First-principles data

monoclinic Li4TiMoO6 (space group C2, No. 5) was studied in r²SCAN+U shifted to the HSE06 gap, where its theoretical E_onset − E_g equals 0.34 eV, its direct absorption edge (α = 10 μm⁻¹) equals 2.81 eV, its direct absorption coefficient at 589 nm equals 1.2 per μm and its ideal solar cell efficiency for a 0.5 μm thick absorber with direct absorption only equals 12.0 %.

tetragonal ordered YRh2Sn0.5Ge1.5 (space group P-4m2, No. 115) was studied in DFT (r2SCAN), where its ρ × λ (worst axis) equals 20.5 ×10⁻¹⁶ Ω m².

C15 HfNi2 (space group Fd-3m, No. 227) was studied in DFT (r2SCAN), where its bulk modulus B equals 195 GPa.

Within DFT (r2SCAN), Y3N2S (space group P63/mmc) is found to have a ρ × λ (worst axis) of 362 ×10⁻¹⁶ Ω m².

monoclinic Ca3MgPa2N6 (space group C2/m, No. 12) was studied in DFT (r2SCAN), where its heat of formation equals -1.57 eV/atom.

Within DFT (r2SCAN), δ1-LiZnPO4 is found to have a bulk modulus B of 58 GPa.

Within r²SCAN + SOC, monoclinic Na2InAsTe4 (space group P2/m, No. 10) is found to have a valence-band spin splitting of 0.00 meV, a valence-band spin-splitting coefficient α of 0.00 eV Å, a conduction-band spin splitting of 0.00 meV and a conduction band spin splitting parameter α_c of 0.00 eV Å.

triclinic C19H13ClN2 (space group P-1, No. 2) was studied in r²SCAN+rVV10, where its energy spacing of the two uppermost valence bands equals 0.01 eV.

LaMnSe3 (space group P21/c) was studied in r²SCAN+rVV10, where its band-gap shift per unit pressure equals -33.1 meV/GPa, its theoretical volumetric deformation potential of the energy gap equals 1.45 eV, its theoretical hydrostatic deformation potential of the lowest direct gap (dE/d ln V) equals 1.47 eV, its volume dependence of the magnetic moment, ∂ln m/∂ln V equals 0.27 and its bulk modulus −V(∂P/∂V) equals 43.8 GPa.

Within r²SCAN+U shifted to the HSE06 gap, trigonal HgZnNiF6 (space group P-31c, No. 163) is found to have a direct absorption edge (α = 1 μm⁻¹) of 4.53 eV, a theoretical E_onset − E_g of 0.91 eV, a direct absorption edge (α = 10 μm⁻¹) of 5.29 eV, a direct absorption coefficient at 589 nm of 0.00 per μm and an ideal solar cell efficiency for a 0.5 μm thick absorber with direct absorption only of 0.0 %.

monoclinic NaLa2BiO6 (space group P21/c, No. 14) was studied in DFT (r2SCAN), where its first-neighbor distance r(Bi–O) equals 2.09 angstrom, its first-neighbor distance r(Na–O) equals 2.32 angstrom and its first-neighbor distance r(La–O) equals 2.38 angstrom.

Within DFT (r2SCAN), tetragonal Fe3VSe4 (space group P-4, No. 81) is found to have an elastic constant C11 of 73.3 GPa, an elastic constant C12 of 19.3 GPa, an elastic constant C13 of 17.1 GPa, an elastic constant C33 of 63.2 GPa, an elastic constant C44 of 14.2 GPa and an elastic constant C66 of 13.5 GPa.

Within r²SCAN shifted to the HSE06 gap, trigonal Cs3La(AsO4)2 (space group P-3m1, No. 164) is found to have a direct absorption edge (α = 1 μm⁻¹) of 6.60 eV, a theoretical E_onset − E_g of 0.71 eV, a direct absorption edge (α = 10 μm⁻¹) of 6.79 eV, a direct absorption coefficient at 589 nm of 0.00 per μm and an ideal solar cell efficiency for a 0.5 μm thick absorber with direct absorption only of 0.0 %.

Within r²SCAN+rVV10, trigonal Au2GaTa2Se4 (space group P3m1, No. 156) is found to have an electronic DOS at the Fermi energy of 0.42 per eV per atom.

Within hybrid DFT (HSE06), 2H ε-GaSe is found to have a theoretical band gap of 1.85 eV. As measured, it has a band gap of 1.98 eV (modulated reflectance at room temperature).

Within DFT (r2SCAN), Mg2TiIn4 (space group I4/mmm) is found to have an interband ε_2 at 3 eV of 18 and an interband ε_2 at 5 eV of 5.3.

Within DFT (r2SCAN), trigonal NaNiIO6 (space group P312, No. 149) is found to have an effective mass of electrons in the (001) plane of 4.0 m₀ and an electron effective mass along c of 5.6 m₀.

Within DFT (r2SCAN), Rb2Zn5P4 (space group Cmcm) is found to have an electron effective mass of 0.24 m₀.

Within r²SCAN shifted to the HSE06 gap, Cs2HgPu3O12 (space group C2/m) is found to have a static refractive index n(0) of 2.20, a high-frequency dielectric constant of 4.82, a real part of the complex refractive index at 589 nm of 2.36, a Δn (long-wavelength limit) of 0.061, a birefringence value (Δn) at λ = 589 nm of 0.116 and a direct absorption edge (α = 1 μm⁻¹) of 2.62 eV.

monoclinic TlMgVCl6 (space group C2/c, No. 15) was studied in r²SCAN+U+rVV10, where its magnetization M equals 0.22 Bohr magnetons per atom.

Within DFT (r2SCAN), orthorhombic Sc3Ni4Ge2Si2 (space group Immm, No. 71) is found to have a 3d-projected local density of states at the Fermi level per eV per scandium atom of 0.52, a 3d-projected local density of states at the Fermi level per eV per nickel atom of 0.40, a 4s-projected local density of states at the Fermi level per eV per germanium atom of 0.012, a 4p-projected local density of states at the Fermi level per eV per germanium atom of 0.25 and a 3p-projected local density of states at the Fermi level per eV per silicon atom of 0.28.

tetragonal YPd4Ge2 (space group P42/mnm, No. 136) was studied in DFT (r2SCAN), where its unscreened Drude plasma energy equals 3.92 eV, its minimum Drude plasma frequency over polarization directions equals 3.57 eV, its position of the lowest plasmon resonance equals 14.37 eV, its −ε_1/ε_2 at 633 nm equals 0.54, its α_s (opaque sample) equals 37 % and its visible light transmission (VLT) through a 10 nm film equals 32 %.

Within r²SCAN+U+rVV10, tetragonal Cs2CuMnBr6 (space group P4/nmm, No. 129) is found to have a Cu magnetic moment of -0.41 μ_B and a Mn magnetic moment of 4.37 μ_B.

monoclinic MnGeF4 (space group C2/c, No. 15) was studied in r²SCAN+U, where its theoretical smallest direct band-gap energy E_g,dir equals 3.49 eV.

4Ha-TaSe2 was studied in r²SCAN+rVV10, where its spontaneous magnetization equals 0.14 T and its spin polarization at the Fermi level equals -38 %.

Within hybrid DFT (HSE06), monoclinic SrCe(PO4)2 (space group C2/m, No. 12) is found to have a theoretical band gap of 3.10 eV.

monoclinic KPb2Br5 (space group P21/c, No. 14) was studied in r²SCAN shifted to the HSE06 gap + SOC, where its static refractive index n(0) equals 2.23, its high-frequency dielectric constant equals 4.99, its real part of the complex refractive index at 589 nm equals 2.37, its Δn (long-wavelength limit) equals 0.028, its birefringence value (Δn) at λ = 589 nm equals 0.033 and its V-number equals 11. In the lab, KPb2Br5 (P21/c) shows a refractive index of 2.247 (monoclinic, at 630 nm, greatest principal value).

CaGa2 (space group Imma) was studied in DFT (r2SCAN), where its first-neighbor distance r(Ga–Ga) equals 2.61 angstrom and its first-neighbor distance r(Ca–Ga) equals 3.07 angstrom.

cubic ordered Na0.25Li0.75NiF3 (space group Im-3, No. 204) was studied in r²SCAN+U shifted to the HSE06 gap, where its static refractive index n(0) equals 1.49, its high-frequency dielectric constant equals 2.23, its real part of the complex refractive index at 589 nm equals 1.50, its V-number equals 70, its direct absorption edge (α = 1 μm⁻¹) equals 6.56 eV and its theoretical E_onset − E_g equals 0.20 eV.

tetragonal FeCoPt2 (space group I4/mmm, No. 139) was studied in DFT (r2SCAN), where its n(Fe 3d) per atom summed over filled states equals 6.5, its centroid of the occupied Fe 3d PDOS (E_F = 0) equals -3.63 eV, its n(Co 3d) per atom summed over filled states equals 7.7, its centroid of the occupied Co 3d PDOS (E_F = 0) equals -2.49 eV, its n(Pt 5d) per atom summed over filled states equals 9.0 and its centroid of the occupied Pt 5d PDOS (E_F = 0) equals -3.76 eV.

Within DFT (r2SCAN), tetragonal CrAg8 (space group I4/mmm, No. 139) is found to have a 3d-projected local density of states at the Fermi level per eV per chromium atom of 0.24 and a 4d-projected local density of states at the Fermi level per eV per silver atom of 0.036.

trigonal CsBaTa6Cl18 (space group P-31c, No. 163) was studied in r²SCAN+rVV10, where its n(Cl 3p) per atom summed over filled states equals 5.4 and its centroid of the occupied Cl 3p PDOS (E_F = 0) equals -4.67 eV.